formula; space group; system; lab value; method; remark; result
LaPd2As2; P4/mmm; -; -; PET-OMat-S (machine-learned potential); -; volume 20.0 Å³/atom
Y3NTe3; P-62m; -; -; PBE; -; formation energy -1.48 eV/atom
Li2TaNbO6; R-3; +2% strain along the [1-100] axis, no transverse cell relaxation; -; PBEsol; doubtful; mean electron effective mass 0.60 m_e
NiO (nickel monoxide); R-3m; +1.2% equibiaxial strain in (11-20); -; MACE-MPA-0 (machine-learned potential); -; "energy relative to the unstrained cell 3.440 meV/atom; mean in-plane stress, positive in tension 4.786 GPa"
Zr2PtNi; P4/mmm; -; -; WC; -; formation energy -0.65 eV/atom
W3Pt2Si4; C2/m; -; -; PBE; -; density of states within about 0.2 eV of the Fermi level 0.489 states/eV per atom
cubic perovskite lead hafnium oxide; -; initialized in Pm-3m symmetry; -; PBE; -; formation energy -2.47 eV/atom
Mg3ZnO4; Pm-3m; -; -; LAK; doubtful: it includes the strain energy of another functional's geometry; energy relative to the R3m structure -70.71 meV/atom
In2GaAs3; I-4m2; -; -; PBEsol; -; bulk modulus 59 GPa
Pb2ZrTiO6 (lead zirconate titanate 50/50); Amm2; -; -; MACE-MPA-0 (machine-learned potential); without LO-TO splitting; highest zone-center phonon frequency 682 cm-1
P-aurous bromide; -; +0.8% equibiaxial strain in (001); unstrained AuBr (P42/ncm): volume 28.02 Å³/atom (diffraction); PBE+D3(BJ); -; volume 27.4 Å³/atom
Mg2Cd3SeTe4; Cm; -; -; PBE0@PBE; -; calculated smallest direct gap 2.497 eV